Simulation summary

According to DFT (LDA), Fe2PtNi [No. 47] (-1.2% uniaxial strain parallel to [010]) has a net spin moment of 1.6 μ_B/atom.

According to SCAN, M'-YTaO4 [P2/c] (+1.6% uniaxial strain along [100]) has a computed direct gap Eg,dir of 4.780 eV. As measured, unstrained YTaO4 (C2/c) has an optical gap of 5.0 eV (single crystal, absorption edge from Tauc plots of polarized transmittance).

According to DFT-PBE, NbWCo6 [P-6m2] (spins ferromagnetic) has a volume of 12 Å³/atom.

According to DFT-PBEsol, InGaAl2N4 [No. 156] has a length of lattice vector a of 3.223 angstrom, a unit cell dimension c of 10.57 angstrom, a mass per unit volume of 5.144 g/cc and an average nearest-neighbor distance ⟨dNN⟩ of 1.929 angstrom.

At the DFT-PBE level, HfNb3S8 [I-42m] shows a ΔEf of -0.8 eV per atom.

At the DFT (LDA) level, Li4MoFe3P4 [No. 38] (ε_biax = -3% in the (100) plane, all other strains zero) shows a net spin moment of 0.2 μ_B/atom.

At the DFT-r2SCAN level, Mo5Ge3 [No. 140] shows a density of states N(E) averaged over approximately EF ± 0.4 eV of 0.607 states/eV per atom.

At the MACE-MPA-0 (machine-learned potential) level, Ba2CaHf3O9 [P4/mmm] shows a volume of 15 Å³/atom.

According to DFT-HSE06, orthorhombic perovskite barium metatitanate (ε_biax = +1.5% in the (010) plane, all other strains zero) has a computed band gap of 3.5 eV. In experiments on unstrained BaTiO3 (P4mm), the band gap is 3.1 eV (bulk).

According to DFT-PBEsol, HfZrS4 [No. 11] has a volume of 19 Å³/atom.

At the DFT (LDA) level, TiSnS3Te [No. 156] (under biaxial strain of +1% in the (0001) plane) shows an elastic strain energy of 1.818 meV per atom and an average in-plane normal stress (+ tensile, − compressive) of 1.444 GPa.

At the PBE+D3(BJ) level, β-disodium disulfide (+1% uniaxial deformation along [0001], cell otherwise fixed) shows a computed direct gap Eg,dir of 1.222 eV.

At the PET-OMAD-S (machine-learned potential) level, Na3In2CoO6 [No. 12] shows a volume of 11 Å³/atom.

At the DFT-PBE level, HfSi2N4 [No. 6] shows an average of the 4 shortest interatomic distances from the Hf site of 2.010 angstrom.

According to DFT (LDA), FeCo2NiB4 [No. 6] (under biaxial strain of +2% in the (010) plane) has a length of lattice vector a of 3.947 angstrom, a b of 2.969 angstrom, a unit cell dimension c of 5.158 angstrom, a mass per unit volume of 7.575 g/cc, an average nearest-neighbor distance ⟨dNN⟩ of 1.938 angstrom and a shortest Co–neighbor distance in the first coordination shell of 2.051 angstrom.

According to non-SCC DFTB (tight binding), low quartz (silicon(IV) oxide) (under 10 GPa pressure) (remark: without LO-TO splitting) has a highest-frequency Γ mode without LO–TO splitting of 1153 cm-1. As measured, SiO2 (P3221) at ambient pressure has a highest zone-centre phonon of 1157 cm⁻¹ (1.5 K, infrared reflectivity fit).

At the SevenNet-l3i5 (machine-learned potential) level, rock-salt barium monosulfide [No. 225] (under biaxial strain of +1% in the (001) plane) shows an elastic strain energy of 1.785 meV per atom and an average in-plane normal stress (+ tensile, − compressive) of 0.825 GPa.

At the DFT-r2SCAN level, SnSi5C6 [P3m1] (-1.5% biaxial strain in the (10-10) plane) shows a computed band gap of 1.1 eV.

At the rVV10 level, platinum disulphide [No. 194] shows a density of states N(E) averaged over approximately EF ± 0.2 eV of 0.690 states/eV per atom and an energy relative to the 1T phase of 542.2 meV per atom.

According to HSE06@PBE, Mg6SeSTe4 [No. 143] has a computed direct gap Eg,dir of 2.777 eV.

According to DFT-PBE, FeCoNi2 [Cmmm] (on the lattice of FeCoPt2) has an average nearest-neighbor distance ⟨dNN⟩ of 2.681 angstrom and an average of the 12 shortest interatomic distances from the Ni site of 2.691 angstrom.

According to DFT-r2SCAN, CuGaO2 [Cmc21] (remark: doubtful) has a density of states N(E) averaged over approximately EF ± 0.2 eV of 0.092 states/eV per atom.

According to WC, Al3PAs2 [No. 44] (cell parameters taken from Ga3PAs2) (remark: doubtful) has a me* of 0.31 m₀.

According to MACE-MPA-0 (machine-learned potential), rutile tin(IV) oxide (-3% uniaxial strain parallel to [001]) (remark: without LO-TO splitting) has a highest-frequency Γ mode without LO–TO splitting of 713 cm-1. In the lab, unstrained SnO2 (rutile, P42/mnm) shows a highest zone-centre phonon of 779.2 cm⁻¹ (powder, Raman).